{"compound": "tantalum molybdenum nitride (Ta2MoN3)", "space_group": "No. 187", "method": "r2SCAN", "mean atomic volume [Å^3/atom]": 10.6}
{"compound": "In2CTe", "space_group": "No. 160", "method": "MACE-MPA-0 (machine-learned potential)", "mean atomic volume [Å^3/atom]": 25.2}
{"compound": "ordered Sc0.5In0.5N", "space_group": "No. 15", "method": "PET-MAD-S 1.6 (machine-learned potential)", "mean atomic volume [Å^3/atom]": 11.9}
{"compound": "ordered W0.5Mo0.5Co3", "space_group": "No. 187", "method": "PBEsol", "mean atomic volume [Å^3/atom]": 11.1}
{"compound": "NbAs", "space_group": "I41md", "method": "PBE", "mean atomic volume [Å^3/atom]": 17.9, "expt.": "volume 17.39 Å³/atom (diffraction)"}
{"compound": "ordered Hf0.25Zr0.75Se2", "space_group": "No. 38", "method": "PBEsol", "mean atomic volume [Å^3/atom]": 23.2}
{"compound": "TiSiO4", "space_group": "P2", "system": "+3.6% biaxial strain in the (001) plane", "method": "MACE-MPA-0 (machine-learned potential)", "mean atomic volume [Å^3/atom]": 17.1}
{"compound": "titanium indium nitride (Ti3InN4)", "space_group": "No. 221", "method": "PET-MAD-S 1.6 (machine-learned potential)", "mean atomic volume [Å^3/atom]": 10.4}
{"compound": "Ni4FePt3", "space_group": "I4/mmm", "method": "r2SCAN", "mean atomic volume [Å^3/atom]": 12.7}
{"compound": "Ag3PO3", "space_group": "No. 161", "method": "MACE-MPA-0 (machine-learned potential)", "mean atomic volume [Å^3/atom]": 14.0}
{"compound": "α-Si3N4", "method": "GFN1-xTB (tight binding)", "mean atomic volume [Å^3/atom]": 11.4, "expt.": "volume 10.49 Å³/atom (diffraction)"}
{"compound": "Ni-Cu-Al compound NiCuAl2", "space_group": "No. 123", "system": "+1% equibiaxial strain in (100)", "method": "PBE", "mean atomic volume [Å^3/atom]": 12.8}